{"compound": "MoSi2", "space_group": "P4/mmm, no. 123", "system": "on the lattice of MoAl2", "method": "PBEsol+DMFT", "largest local d moment surviving at long times in the paramagnet [μ_B]": 0.110, "largest instantaneous d-shell magnetic moment [μ_B]": 1.728, "quasiparticle mass enhancement factor m*/mb": 1.075}
{"compound": "RaB2H6", "space_group": "R3m", "method": "PET-MAD-S 1.6 (machine-learned potential)", "modulus of rigidity (Hill average) [GPa]": 7.42, "VRH-averaged elastic modulus E [GPa]": 20.02, "elastic stiffness coefficient c11 [GPa]": 40.07, "elastic stiffness coefficient c12 [GPa]": 24.69, "elastic stiffness coefficient c13 [GPa]": 18.00, "elastic stiffness coefficient c33 [GPa]": 20.04}
{"compound": "BiSeO", "space_group": "I4/mmm, no. 139", "system": "+2% uniaxial strain along [001]", "method": "SCAN+rVV10", "energy relative to the unstrained structure [meV per atom]": 2.297, "σ (uniaxial, tension positive) [GPa]": 1.939}
{"compound": "NbCuO3", "space_group": "C2/m, no. 12", "system": "+2% biaxial strain in the (001) plane", "expt.": "unstrained NbCuO3 (C2/m): smallest direct gap = 2.09 eV (powder, diffuse reflectance)", "method": "r2SCAN meta-GGA", "theoretical direct band gap [eV]": 1.189}